Calculated properties

At the DFT-PBE level, TlO4Cl (F-43m) (remark: without LO-TO splitting) shows a highest-frequency Γ mode without LO–TO splitting of 994 cm⁻¹. According to DFT-PBE, alpha-CsPbI3 (Pm-3m) (remark: without LO-TO splitting) has a highest-frequency Γ mode without LO–TO splitting of 62 cm⁻¹. According to MACE-MPA-0 (machine-learned potential), Cs3BrI2 (P4/mmm) (remark: without LO-TO splitting) has a highest-frequency Γ mode without LO–TO splitting of 116 cm⁻¹. At the PET-OMat-S (machine-learned potential) level, lithium palladium iron oxide (LiPd2FeO4) (C2/m, no. 12) (remark: without LO-TO splitting) shows a highest-frequency Γ mode without LO–TO splitting of 605 cm⁻¹. At the MACE-MPA-0 (machine-learned potential) level, ordered RuGe0.125Si0.875 (R3, no. 146) (remark: without LO-TO splitting) shows a highest-frequency Γ mode without LO–TO splitting of 428 cm⁻¹. According to DFT-PBE, CuPt-ordered InGaP2 (R3m) (-2% biaxial strain in the (0001) plane) (remark: without LO-TO splitting) has a highest-frequency Γ mode without LO–TO splitting of 345 cm⁻¹. Experiment gives unstrained InGaP2 (alloy, F-43m) a highest zone-centre phonon of 372 cm⁻¹ (infrared transmission). At the SevenNet-0 (machine-learned potential) level, potassium aluminum niobium oxide (KAlNb2O6) (I-42m, no. 121) (remark: without LO-TO splitting) shows a highest-frequency Γ mode without LO–TO splitting of 715 cm⁻¹. At the DFT-PBEsol level, Ba2SnZrO6 (P4/mmm) (remark: without LO-TO splitting) shows a highest-frequency Γ mode without LO–TO splitting of 713 cm⁻¹. According to PET-OMAD-S (machine-learned potential), ordered SnGe1.5Si0.5N4 (Cm, no. 8) (remark: without LO-TO splitting) has a highest-frequency Γ mode without LO–TO splitting of 862 cm⁻¹. At the vdW-DF-cx level, BrCs2F (R-3m, no. 166) (on the lattice of Cs2FCl) (remark: without LO-TO splitting) shows a highest-frequency Γ mode without LO–TO splitting of 175 cm⁻¹. According to PET-OMat-S (machine-learned potential), InNPSc (P3m1, no. 156) (remark: without LO-TO splitting) has a highest-frequency Γ mode without LO–TO splitting of 457 cm⁻¹. At the PET-MAD-S 1.6 (machine-learned potential) level, lead germanide (PbGe7) (Pmm2, no. 25) (remark: without LO-TO splitting) shows a highest-frequency Γ mode without LO–TO splitting of 274 cm⁻¹. At the rev-vdW-DF2 level, chromium sulfide bromide (Pmmn, no. 59) (at 6 GPa) (remark: without LO-TO splitting) shows a highest-frequency Γ mode without LO–TO splitting of 379 cm⁻¹. When CrSBr (orthorhombic layered, Pmmn) at ambient pressure is measured, the highest zone-centre phonon is 367.5 cm⁻¹ (single crystal, Raman scattering). According to MACE-MPA-0 (machine-learned potential), zinc cadmium telluride (Zn2CdTe3) (Cmc21, no. 36) (remark: without LO-TO splitting) has a highest-frequency Γ mode without LO–TO splitting of 166 cm⁻¹. According to PET-OMat-S (machine-learned potential), Ge3Si (R3m) (remark: without LO-TO splitting) has a highest-frequency Γ mode without LO–TO splitting of 382 cm⁻¹. At the DFT (LDA) level, CaPbF4 (P4/mmm) (remark: without LO-TO splitting) shows a highest-frequency Γ mode without LO–TO splitting of 380 cm⁻¹.